1. monoclinic vanadium tantalum niobium oxide VTa2NbO8 [Pm, #6]: PBEsol (remark: doubtful: the average over energy may be far from the value at the Fermi level itself, and can even change the other way) DOS within ~0.4 eV of E_F 0.437 states/eV per atom
2. GeSi2O6 [C2], -3% biaxial strain in the (001) plane: PBEsol (remark: doubtful) hole eff. mass (directional harmonic avg.) 2.489 m₀
3. cubic perovskite KZnF3 [Pm-3m], -0.8% uniaxial strain along [001]: r2SCAN E_strained − E_unstrained 0.309 meV per atom, uniaxial stress (tension positive) -0.951 GPa
4. indium iodide InI, isolated sheet, -0.5% in-plane uniaxial strain perpendicular to the shortest lattice vector: LDA ionisation energy 4.80 eV
5. LuSi2TaO8 [I-4], +2.4% biaxial strain in the (001) plane: MACE-MPA-0+D3(BJ) (machine-learned potential) cell volume per atom 10.1 Å3/atom
6. Ge3Si5 [Amm2], -2.4% uniaxial strain along [010]: SevenNet-l3i5 (machine-learned potential) (remark: without LO-TO splitting) highest optical phonon frequency at Γ 438 1/cm
7. anti-Ruddlesden-Popper Ca4Sb2O [I4/mmm], +1.6% biaxial strain in the (001) plane: GLLB-SC hole eff. mass (directional harmonic avg.) 0.383 m₀
8. tetragonal Ga2Al3PAs4 [I-4m2, #119]: PET-OMat-S (machine-learned potential) cell volume per atom 23.1 Å3/atom
9. orthorhombic hafnium cobalt nickel silicide HfCoNiSi2 [Cmme, #67]: PET-OMat-S (machine-learned potential) (remark: without LO-TO splitting) highest optical phonon frequency at Γ 506 1/cm
10. orthorhombic Cd-Ag-Cu compound CdAgCu [Imma, #74], -2% biaxial strain parallel to (010): PBEsol length of lattice vector a 4.859 Å, lattice constant b 5.671 Å, c-axis lattice parameter 7.025 Å, calculated density 9.739 g/cm3, nearest-neighbor distance averaged over all atoms 2.616 Å, shortest Cd nearest-neighbour distance 2.856 Å
11. trigonal tin oxide SnO2 [P3221, #154]: HSE06 calculated bandgap 3.41 eV [experiment: SnO2 (rutile, P42/mnm): band gap = 3.7 eV]
12. Pt2Ni2GeSi3 [P4mm]: PET-OMat-S (machine-learned potential) K_0 154 GPa
13. rhombohedral Eu-Ga-Al compound Eu2GaAl3 [R-3m, #166]: MACE-MPA-0 (machine-learned potential) cell volume per atom 21.8 Å3/atom
14. Zr5C2O3 [R-3m], on the lattice of Zr5C2N3: PBEsol nearest-neighbor distance averaged over all atoms 2.270 Å, ⟨d_NN⟩ (O site, 6-fold coordination) 2.310 Å
15. trigonal Al2PAs [P3m1, #156], -4.5% biaxial strain parallel to (11-20): PBEsol (remark: without LO-TO splitting) highest optical phonon frequency at Γ 479 1/cm
16. tetragonal Fe-Co-Pd compound Fe2CoPd5 [P4/mmm, #123]: PET-OMat-S (machine-learned potential) K_0 146 GPa
17. orthorhombic silver indium antimonide Ag5In3Sb4 [Pmm2, #25]: PET-MAD-S 1.6 (machine-learned potential) cell volume per atom 23.6 Å3/atom
18. In5P3As2 [R3m]: PBEsol length of lattice vector a 4.217 Å, c-axis lattice parameter 51.62 Å, calculated density 5.118 g/cm3, nearest-neighbor distance averaged over all atoms 2.564 Å
19. rutile-type SiO2, under an applied pressure of 9 GPa: BKS (force field) cell volume per atom 7.5 Å3/atom [experiment: SiO2 (P42/mnm) at ambient pressure: volume = 7.76 Å³/atom (diffraction)]
20. cubic Ta-Nb-Co compound TaNbCo6 [Fm-3m, #225]: r2SCAN length of lattice vector a 7.203 Å, calculated density 11.15 g/cm3, nearest-neighbor distance averaged over all atoms 2.547 Å
21. hexagonal tungsten rhenium selenide WReSe4 [P-6m2, #187]: LDA DOS within ~0.2 eV of E_F 0.559 states/eV per atom
22. orthorhombic SrPbTiSnO6 [Pmm2, #25]: r2SCAN lowest zone-center optical phonon frequency (negative if imaginary) -45.22 1/cm
23. trigonal magnesium zinc oxide Mg2ZnO3 [P-3m1, #164], -1% axial strain in the [0001] direction: PBE cell volume per atom 9.8 Å3/atom
24. trigonal Si2CGe [P3m1, #156], +0.5% biaxial strain parallel to (0001): PBEsol strain perpendicular to the (0001) plane -0.205 %